Calculated properties

crystal; symmetry; theory; result; expt.
trigonal Ga7AlTe3Se5; P3m1; rVV10; "elastic constant C33 36.23 GPa; elastic constant C44 8.34 GPa; Poisson's ratio (Hill average) 0.270"; -
tetragonal Ca2ScPd4Ge3; P-4m2; HSEsol; "elastic constant C33 149.8 GPa; elastic constant C44 31.69 GPa; Poisson's ratio (Hill average) 0.368"; -
hexagonal Zr4AlC2Sb; P-6m2; DFT (PBEsol); "elastic constant C33 241.0 GPa; elastic constant C44 99.04 GPa; Poisson's ratio (Hill average) 0.242; longitudinal speed of sound in a polycrystal 6.214 km/s; transverse speed of sound in a polycrystal 3.625 km/s; elastic Debye temperature 463.6 K"; -
rhombohedral KNaCa2Br6; R3; DFT (PBEsol); "elastic constant C33 28.28 GPa; elastic constant C44 10.30 GPa; highest zone-centre vibration of the computed cell 203.0 cm⁻¹; Poisson's ratio (Hill average) 0.338; longitudinal speed of sound in a polycrystal 3.216 km/s; transverse speed of sound in a polycrystal 1.590 km/s"; -
tetragonal Ba4LaO5; I4; DFT (PBEsol); "elastic constant C33 118.6 GPa; elastic constant C44 36.26 GPa; Poisson's ratio (Hill average) 0.285; longitudinal speed of sound in a polycrystal 4.457 km/s; transverse speed of sound in a polycrystal 2.442 km/s; elastic Debye temperature 300.3 K"; -
MgYRh4Sb2; R-3m; DFT (PBEsol); "elastic constant C33 118.8 GPa; elastic constant C44 32.95 GPa; Poisson's ratio (Hill average) 0.369; longitudinal speed of sound in a polycrystal 4.398 km/s; transverse speed of sound in a polycrystal 2.002 km/s; elastic Debye temperature 261.2 K"; -
hexagonal Zr3Ti3CoSe2; P-62m; r2SCAN meta-GGA; "elastic constant C33 231.5 GPa; elastic constant C44 98.40 GPa; Poisson's ratio (Hill average) 0.262; longitudinal speed of sound in a polycrystal 6.024 km/s; transverse speed of sound in a polycrystal 3.423 km/s; elastic Debye temperature 438.2 K"; -
Zr4GaSi; I422; HSE06 hybrid DFT; "elastic constant C33 240.9 GPa; elastic constant C44 99.88 GPa; Poisson's ratio (Hill average) 0.223; longitudinal speed of sound in a polycrystal 5.995 km/s; transverse speed of sound in a polycrystal 3.582 km/s; elastic Debye temperature 436.0 K"; -
V2CSn MAX phase; -; DFT (PBEsol); "elastic constant C33 270.3 GPa; elastic constant C44 97.22 GPa; Poisson's ratio (Hill average) 0.267; longitudinal speed of sound in a polycrystal 5.824 km/s; transverse speed of sound in a polycrystal 3.283 km/s; elastic Debye temperature 460.7 K"; -
rhombohedral Ta3NbS8; R-3m; rVV10; "elastic constant C33 55.40 GPa; elastic constant C44 5.25 GPa; highest zone-centre vibration of the computed cell 359.6 cm⁻¹; energy of mixing from TaS2 and NbS2 in the R-3m structure -2.357 meV/atom; Poisson's ratio (Hill average) 0.299"; -
CdZnSi2As4; I-4; DFT-LDA; "elastic constant C33 102.3 GPa; elastic constant C44 51.54 GPa; Poisson's ratio (Hill average) 0.278; longitudinal speed of sound in a polycrystal 5.033 km/s; transverse speed of sound in a polycrystal 2.789 km/s; elastic Debye temperature 328.7 K"; -
hexagonal Sr3NiAl3Ge2; P-62m; HSE06 hybrid DFT; "elastic constant C33 114.5 GPa; elastic constant C44 55.16 GPa; Poisson's ratio (Hill average) 0.227"; -
tetragonal HfTiGe; I4/mmm; DFT (PBEsol); "elastic constant C33 297.0 GPa; elastic constant C44 91.01 GPa; Poisson's ratio (Hill average) 0.287"; -
hexagonal La2PtSe; P6_3/mmc; DFT (PBEsol); "elastic constant C33 140.7 GPa; elastic constant C44 25.67 GPa; Poisson's ratio (Hill average) 0.325; longitudinal speed of sound in a polycrystal 3.619 km/s; transverse speed of sound in a polycrystal 1.841 km/s; elastic Debye temperature 203.2 K"; -
tetragonal Y3RuAu2; P4/mmm; DFT (PBEsol); "elastic constant C33 157.4 GPa; elastic constant C44 39.99 GPa; Poisson's ratio (Hill average) 0.332; longitudinal speed of sound in a polycrystal 3.989 km/s; transverse speed of sound in a polycrystal 1.999 km/s; elastic Debye temperature 241.4 K"; -
hexagonal LaHfGe3; P6_3/mmc; DFT (PBEsol); "elastic constant C33 168.3 GPa; elastic constant C44 60.20 GPa; Poisson's ratio (Hill average) 0.237; longitudinal speed of sound in a polycrystal 4.677 km/s; transverse speed of sound in a polycrystal 2.747 km/s; elastic Debye temperature 327.1 K"; -
tetragonal Pd8In; I4/mmm; DFT (PBEsol); "elastic constant C33 232.7 GPa; elastic constant C44 85.15 GPa; Poisson's ratio (Hill average) 0.366; longitudinal speed of sound in a polycrystal 4.733 km/s; transverse speed of sound in a polycrystal 2.178 km/s; elastic Debye temperature 296.3 K"; -
trigonal copper gallium telluride; P3m1; r2SCAN meta-GGA; "elastic constant C33 110.5 GPa; elastic constant C44 19.18 GPa; Poisson's ratio (Hill average) 0.315; longitudinal speed of sound in a polycrystal 3.696 km/s; transverse speed of sound in a polycrystal 1.921 km/s; elastic Debye temperature 211.9 K"; CuGaTe2 (I-42d): longitudinal speed of sound = 3.985 km/s (polycrystal, ultrasonic pulse-echo), transverse speed of sound = 2.072 km/s, Debye temperature = 229 K (from elastic constants, from speeds of sound)
rhombohedral La8Sb5S3; R-3m; DFT (PBEsol); "elastic constant C33 92.39 GPa; elastic constant C44 56.19 GPa; Poisson's ratio (Hill average) 0.271; longitudinal speed of sound in a polycrystal 4.264 km/s; transverse speed of sound in a polycrystal 2.391 km/s; elastic Debye temperature 254.6 K"; -
tetragonal Ta3Nb5; P4/mmm; DFT (PBEsol); "elastic constant C33 275.7 GPa; elastic constant C44 39.47 GPa; Poisson's ratio (Hill average) 0.385; longitudinal speed of sound in a polycrystal 4.630 km/s; transverse speed of sound in a polycrystal 2.003 km/s; elastic Debye temperature 259.1 K"; -
rhombohedral V3AgS6; R-3; DFT (PBEsol); "elastic constant C33 63.06 GPa; elastic constant C44 4.26 GPa; Poisson's ratio (Hill average) 0.341"; -
tetragonal Sc5In4Ga; P4/mmm; DFT (PBEsol); "elastic constant C33 105.1 GPa; elastic constant C44 61.75 GPa; Poisson's ratio (Hill average) 0.265; longitudinal speed of sound in a polycrystal 4.698 km/s; transverse speed of sound in a polycrystal 2.658 km/s; elastic Debye temperature 319.6 K"; -
tetragonal Ca2Pt2Pd2P3; I-4m2; DFT (PBEsol); "elastic constant C33 224.0 GPa; elastic constant C44 37.15 GPa; Poisson's ratio (Hill average) 0.357; longitudinal speed of sound in a polycrystal 4.789 km/s; transverse speed of sound in a polycrystal 2.256 km/s; elastic Debye temperature 291.2 K"; -
tetragonal Y3Pd2Mg; P4/mmm; DFT (PBEsol); "elastic constant C33 60.64 GPa; elastic constant C44 32.27 GPa; Poisson's ratio (Hill average) 0.328; longitudinal speed of sound in a polycrystal 3.992 km/s; transverse speed of sound in a polycrystal 2.021 km/s; elastic Debye temperature 237.9 K"; -